Task: estimate the r2SCAN meta-GGA result for sodium lanthanum titanate (space group Pmn2<sub>1</sub>, orthorhombic).
Answer: calculated smallest direct band-gap energy E<sub>g</sub>,dir 2.63 eV

Q: What does r2SCAN meta-GGA give for CuSc<sub>2</sub>PS<sub>2</sub> (space group R3m, rhombohedral)?
A: The calculated smallest direct band-gap energy E<sub>g</sub>,dir is 1.29 eV.

Task: estimate the HSE06+D3 result for KLiZnO2 (space group C2/m).
Answer: calculated smallest direct band-gap energy E<sub>g</sub>,dir 4.09 eV, crystal density 3.74 g/cm^3 and energy relative to competing phases 65 meV per atom

Task: estimate the HSE06 hybrid DFT result for germanium monoxide (space group P2<sub>1</sub>/c, monoclinic).
Answer: calculated smallest direct band-gap energy E<sub>g</sub>,dir 2.53 eV

Task: estimate the r2SCAN meta-GGA result for sodium lanthanum oxide (space group R-3m, rhombohedral).
Answer: calculated smallest direct band-gap energy E<sub>g</sub>,dir 4.91 eV

Q: What does PBE0 give for Tl<sub>2</sub>TiF<sub>6</sub> (space group P-3m1, trigonal)?
A: The calculated smallest direct band-gap energy E<sub>g</sub>,dir is 6.52 eV and the crystal density is 6.12 g/cm^3.

Task: estimate the HSE06 hybrid DFT result for Tl<sub>2</sub>AlSe<sub>2</sub>Br (space group I-4m2, tetragonal).
Answer: calculated smallest direct band-gap energy E<sub>g</sub>,dir 2.18 eV

In experiments on K2Zn3S4 (P2/c), the band gap is 3.7 eV (powder, diffuse reflectance).
Q: What does r2SCAN meta-GGA give for K<sub>2</sub>Zn<sub>3</sub>S<sub>4</sub> (space group Ibam, orthorhombic)?
A: The calculated smallest direct band-gap energy E<sub>g</sub>,dir is 3.26 eV.